Simulation summary

Crystal & Space group & System & expt. & Theory & Calculated energy gap [eV] \\
\hline
orthorhombic ordered In$_{0.5}$Al$_{0.5}$P$_{0.75}$As$_{0.25}$ & Amm2, No. 38 & on the lattice of Ga2Al2P3As & - & r²SCAN & 1.35 \\
monoclinic ScInGa$_{2}$O$_{6}$ (scandium indium gallium oxide) & Cm, No. 8 & - & - & GW (G₀W₀@PBE) & 3.32 \\
CdZn3O4 & P-43m & - & CdZn3O4 (alloy, P63mc): band gap 2.46 eV (film, near-band-edge luminescence) & GW (G₀W₀@PBEsol) & 1.11 \\
tetragonal ordered Hf$_{0.5}$Zr$_{0.25}$Ti$_{0.25}$O$_{2}$ & I-4, No. 82 & - & - & PBE0 & 5.79 \\
Pb7S6Se & C2/m & +2% uniaxial strain along [001] & - & r²SCAN & 0.54 \\
Pt3Se4Te2 & C2/m & - & - & r2SCAN+rVV10 & 0.00 \\
orthorhombic ordered Sn$_{0.25}$Ge$_{0.25}$Si$_{0.5}$O$_{2}$ & Imm2, No. 44 & at 5 GPa & - & PBEsol & 2.76 \\
monoclinic CdSn$_{3}$O$_{4}$ (cadmium tin oxide) & Cm, No. 8 & - & - & SCAN & 1.03 \\
hexagonal ordered W$_{0.5}$Mo$_{0.5}$S$_{2}$ & P-6m2, No. 187 & at 1.5 GPa & W0.5Mo0.5S2 (alloy, P63/mmc) at ambient pressure: band gap 1.4 eV (photoluminescence at ambient conditions) & PBEsol0 & 1.89 \\
monoclinic LiAg$_{3}$I$_{4}$ (lithium silver iodide) & C2/m, No. 12 & - & - & PBE+rVV10L & 1.16 \\
tetragonal ZnO (zinc oxide) & P4$_{2}$/mnm, No. 136 & - & ZnO (hexagonal, P63mc): band gap 3.35 eV & GW (G₀W₀@PBEsol) & 1.93 \\
tetragonal LaAlS$_{3}$ (lanthanum aluminum sulfide) & I-4m2, No. 119 & - & - & HSE06 & 0.95 \\
orthorhombic Ga$_{2}$BAs$_{3}$ & Imm2, No. 44 & -1% biaxial strain in the (010) plane & - & HSE06@PBE & 1.14 \\
rhombohedral Tl$_{3}$AsS$_{3}$ & R3m, No. 160 & - & - & rSCAN & 0.99 \\
tetragonal ordered Ga$_{0.8}$Al$_{0.2}$As & I-4m2, No. 119 & on the lattice of Ga4AlP5 & Ga0.8Al0.2As (alloy, F-43m): band gap 1.7 eV (film, host layers of quantum well solar cell) & PBE & 1.25 \\
monoclinic ordered WS$_{0.75}$SeTe$_{0.25}$ & Cm, No. 8 & -1.6% uniaxial strain along [010] & - & r2SCAN+rVV10 & 1.02 \\
Y$_{2}$Te$_{2}$Se & - & free-standing 2D crystal & - & PBEsol & 0.76 \\
MgAgAs-type ErNiSb & - & -2.25% biaxial strain in the (001) plane & - & LDA & 0.00 \\
tetragonal ordered Ga$_{0.125}$Al$_{0.875}$As & P-4m2, No. 115 & - & - & HSE06 & 2.11 \\
tetragonal BaTiO$_{3}$ & - & on the lattice of PbTiO3 & BaTiO3 (P4mm): band gap 3.1 eV (undoped, approximate) & PBEsol+U & 2.11 \\
rhombohedral ordered Ga$_{0.5}$Al$_{0.5}$As$_{0.5}$Sb$_{0.5}$ & R3m, No. 160 & - & - & PBE+D3(BJ) & 0.37 \\
CuAlTe$_{2}$ (copper aluminum telluride) & - & free-standing 2D crystal, +1.5% uniaxial strain in its plane, at right angles to a shortest lattice vector & - & PBEsol & 0.95 \\
tetragonal ordered Hf$_{0.5}$Ti$_{0.5}$O$_{2}$ & P4/nbm, No. 125 & started as Pban & Hf0.5Ti0.5O2 (orthorhombic, Pbcn): optical gap 3.42 eV (film, annealed, indirect allowed transition, XPS Hf:Ti 0.38:0.62, optical absorption) & r2SCAN0 & 5.85 \\
orthorhombic ordered Ge$_{0.25}$Si$_{0.75}$O$_{2}$ & Immm, No. 71 & - & - & HSE06@PBE & 5.87 \\